DFT results

Zr3PtN (space group Cmcm)
functional: r²SCAN
atomic volume: 17 Å³ per atom

NbVCo (space group Amm2, #38)
functional: r²SCAN
atomic volume: 14 Å³ per atom

FePt₈ (space group I4/mmm, #139)
functional: r²SCAN
atomic volume: 15 Å³ per atom

VSeS (space group R3̄m, #166)
functional: r2SCAN+rVV10
atomic volume: 19 Å³ per atom

ScTiIrCu (space group F-43m)
functional: r²SCAN
atomic volume: 16 Å³ per atom

Ta3Rh4Pd (space group Pmma)
functional: r²SCAN
atomic volume: 15 Å³ per atom

elpasolite Cs2NaScBr6 (space group Fm-3m)
functional: r2SCAN+rVV10
atomic volume: 33 Å³ per atom

Ti6CBr12 (space group P-1)
functional: r2SCAN+U+rVV10
atomic volume: 24 Å³ per atom

Na₃AuO (space group Pm3̄m, #221)
functional: r²SCAN
atomic volume: 19 Å³ per atom

C₁₆H₆CoN₁₀ (space group P2₁/c, #14)
functional: r2SCAN+rVV10
atomic volume: 12 Å³ per atom

Ti19O30 (space group P1)
functional: r2SCAN+U
atomic volume: 11 Å³ per atom

Zr₆RuZn (space group I4/mmm, #139)
functional: r²SCAN
atomic volume: 20 Å³ per atom

Ca₂Rh₃Al₉ (space group C2/c, #15)
functional: r²SCAN
atomic volume: 17 Å³ per atom

Sc2Pd8Au (space group C2/m)
functional: r²SCAN
atomic volume: 16 Å³ per atom

C₁₃H₆Br₂ClN₂O₃Re (space group P1̄, #2)
functional: r2SCAN+rVV10
atomic volume: 14 Å³ per atom

K₃PaTe₈ (space group I4̄2m, #121)
functional: r2SCAN+rVV10
atomic volume: 39 Å³ per atom

Ca₂Pt₂ZnAl (space group Ibam, #72)
functional: r²SCAN
atomic volume: 21 Å³ per atom

SrY4Te6 (space group Cmcm)
functional: r2SCAN+rVV10
atomic volume: 32 Å³ per atom

Rb2NiBr4Cl2 (space group I4/mmm)
functional: r2SCAN+U+rVV10
atomic volume: 28 Å³ per atom

Ba₂Sr₅Sb₃O₂ (space group I4/mmm, #139)
functional: r2SCAN+rVV10
atomic volume: 30 Å³ per atom

NiAgSb₆ (space group C2/m, #12)
functional: r2SCAN+rVV10
atomic volume: 26 Å³ per atom

CaLa₅Al₃ (space group P6₃/mcm, #193)
functional: r²SCAN
atomic volume: 30 Å³ per atom

RbK₃Au₂Bi₂ (space group Pm, #6)
functional: r2SCAN+rVV10
atomic volume: 35 Å³ per atom

LiSr₃BiO₆ (space group C2/c, #15)
functional: r²SCAN
atomic volume: 15 Å³ per atom

Gd₂InSbO₇ (space group Imma, #74)
functional: r²SCAN
atomic volume: 13 Å³ per atom

Li₂Pd(IO₃)₆ (space group P3, #143)
functional: r²SCAN
atomic volume: 15 Å³ per atom

La₄Bi₂AsP (space group P2/m, #10)
functional: r2SCAN+rVV10
atomic volume: 32 Å³ per atom

MgAl₂O₄ (space group Imma, #74)
functional: r²SCAN
atomic volume: 9 Å³ per atom
observed: MgAl2O4 (Fd-3m): volume 9.87 Å³/atom (diffraction)

AcPa₂O₆ (space group P3̄m1, #164)
functional: r²SCAN
atomic volume: 15 Å³ per atom

TaPd₂Zn (space group P4/mmm, #123)
functional: r²SCAN
atomic volume: 15 Å³ per atom

Rb₄ZnF₆ (space group R3̄c, #167)
functional: r²SCAN
atomic volume: 19 Å³ per atom

Mn2PtBr8 (space group C2/m)
functional: r2SCAN+U+rVV10
atomic volume: 29 Å³ per atom